DFT results

Formula; Symmetry; Method; Calculated energy band gap [eV]; expt.
NaSnP; R3m; DFT-HSE06; 0.98; NaSnP (P63mc): optical gap = 0.95 eV (from a Tauc plot for an indirect gap, at an unstated temperature, by diffuse reflectance)